Simulation summary

PET-OMat-S (machine-learned potential) predicts that Nb4WCN4 [P3m1, no. 156] has a lowest optical phonon at the zone centre (negative if imaginary) of 88.93 cm⁻¹.
GLLB-SC gives an isolated sheet of HfZrSeS3O2 (+1% biaxial strain in its plane) a mean electron mass of 0.85 m_e.
HSE06@PBE gives Suzuki phase Li6MgF8 (+2% biaxial strain in the (110) plane, other dimensions held) a calculated band gap of 10.42 eV.
GGA-PBEsol gives a sheet of PtSe2 (on the lattice of PtS2) an ionization energy of 5.28 eV.
PBE+D3(BJ) gives MoWS2Se2 [P-6m2, no. 187] a mean electron mass of 0.50 m_e.
GGA-PBE predicts that W2Mo2Ge3Si5 [Pm, no. 6] has a calculated band gap of 0.00 eV.
PBE+U predicts that La3VO7 [Cmcm, no. 63] has a calculated gap between filled and empty bands at the mesh's k-points, which can be wider than the band gap (0 if under 0.1 eV) of 1.76 eV.
PBE+U gives Ag2MnNiF7 [Imma, no. 74] a volume of 13.8 Å³/atom.
GFN1-xTB (tight binding) predicts that Ga3PAs2 [Imm2] (-0.75% uniaxial strain along [001]) (remark: without LO-TO splitting) has a top optical phonon of 309 cm-1.
GGA-PBE predicts that Y6GaAlN8 [P3m1] has a mean electron mass of 0.39 m_e.
EAM (force field) predicts that tantalum [Pm-3n, no. 223] has a volume of 18.3 Å³/atom. In experiments on Ta (P-421m), the volume is 18.44 Å³/atom (295 K, diffraction).
GFN1-xTB (tight binding) gives CuPt-type In0.5Ga0.5P (+3% biaxial strain in the (0001) plane, other dimensions held) a lowest optical phonon at the zone centre (negative if imaginary) of 58.90 cm⁻¹.
DFT-LDA predicts that Zr3Si5C8 [P3m1, no. 156] (+2% uniaxial strain along [0001], other dimensions held) has a calculated smallest direct gap of 0.735 eV.
MACE-MPA-0+D3(BJ) (machine-learned potential) predicts that HfGe2SiO8 [Cmmm, no. 65] (+3.6% uniaxial strain along [010]) has a volume of 10.1 Å³/atom.
GGA-PBE gives an isolated sheet of indium(I) bromide an electron affinity of 2.65 eV.
GGA-PBEsol gives RuAg [P4/mmm] a density of states within about 0.2 eV of the Fermi level of 1.354 states/eV per atom, a mean Fermi velocity of 3.769 10⁵ m/s and a spin polarisation near the Fermi level of 3.66 %.
GGA-PBEsol predicts that TiTaSi4 [C2/m, no. 12] (-0.5% biaxial strain in the (001) plane) has a lattice constant a of 13.52 Å, a lattice constant b of 3.508 Å, a lattice constant c of 7.194 Å, a density of 6.643 g/cm³, a mean distance to the nearest neighbour of 2.490 Å and a shortest distance from Ti to its first shell of neighbours of 2.565 Å.
rev-vdW-DF2 gives Ge4SSe2Te [Pm, no. 6] (+3.6% uniaxial strain along [100]) a longest distance from Ge to its first shell of neighbours of 2.619 Å and a mean transverse strain of -1.063 %.
r2SCAN meta-GGA gives In3As2Sb [P1, no. 1] (+0.75% biaxial strain in the (010) plane) an energy relative to the unstrained cell of 1.100 meV/atom and a mean in-plane stress, positive in tension of 0.769 GPa.
GGA-PBE gives CaFeSn2O6 [Amm2, no. 38] (at 8 GPa) a volume of 12.2 Å³/atom.
SevenNet-l3i5 (machine-learned potential) gives PbFeO2 [P4/mmm, no. 123] (remark: doubtful: it relaxed to a cell whose proportions differ from the given one's by over 8%) a volume of 14.9 Å³/atom.
r2SCAN+D3(BJ) gives NaGdGa6 [P4/mmm, no. 123] a density of states within about 0.2 eV of the Fermi level of 0.394 states/eV per atom, a spin polarisation near the Fermi level of 0.65 % and a largest spin moment on one atom of 6.837 μB.
r2SCAN meta-GGA gives La3Ag3Si2Ge [P-6] (+1% biaxial strain in the (0001) plane) a lattice constant a of 7.459 Å, a lattice constant c of 4.361 Å, a density of 6.867 g/cm³, a mean distance to the nearest neighbour of 2.929 Å, a shortest distance from Si to its first shell of neighbours of 2.838 Å and a longest distance from Si to its first shell of neighbours of 3.131 Å.
HSE06 hybrid DFT gives HgZnSSe [P3m1, no. 156] a calculated smallest direct gap of 0.851 eV.
GGA-PBEsol gives LaBa2Cu3O7 [Pmmm] a density of 6.714 g/cm³, a mean distance to the nearest neighbour of 2.103 Å, a lattice constant a of 3.866 Å, a lattice constant b of 3.926 Å, a lattice constant c of 11.67 Å and a mean distance from the La site to its 8 nearest neighbours of 2.495 Å. In the lab, it shows a = 3.923, c = 11.782 Å (La-123 structure, X-ray diffraction, on the paper's own axes).
r2SCAN+D3(BJ) gives Mg2AsCl [P3m1, no. 156] (remark: without LO-TO splitting) a top optical phonon of 353 cm-1.
DFT-LDA predicts that Mo3NbC3Si [Immm, no. 71] has a volume of 11.6 Å³/atom.
HSE06 hybrid DFT predicts that an isolated sheet of MoTeSe has a calculated smallest direct gap of 1.656 eV.
PET-OMAD-S (machine-learned potential) predicts that ordered Ge0.25Si0.75 [P-6m2, no. 187] has a lowest optical phonon at the zone centre (negative if imaginary) of 59.12 cm⁻¹.
r2SCAN meta-GGA gives stannite Cu2CdSnS4 [I-42m] (-1.2% biaxial strain in the (001) plane) a lattice constant a of 5.518 Å, a lattice constant c of 11.05 Å, a density of 4.800 g/cm³, a mean distance to the nearest neighbour of 2.349 Å, a shortest distance from Sn to its first shell of neighbours of 2.434 Å and a longest distance from Sn to its first shell of neighbours of 2.434 Å. In the lab, unstrained Cu2CdSnS4 (stannite, I-42m) shows a = 5.586, c = 10.834 Å (300 K) and a density of 4.778 g/cm³ (300 K, X-ray).
GGA-PBE gives an isolated sheet of BiSb5Te9 (+2% uniaxial strain along a shortest lattice vector) a mean electron mass of 0.10 m_e.
PET-MAD-S 1.6 (machine-learned potential) predicts that ordered ZnS0.5Te0.5 [P3m1, no. 156] (at 1.5 GPa) (remark: without LO-TO splitting) has a top optical phonon of 302 cm-1.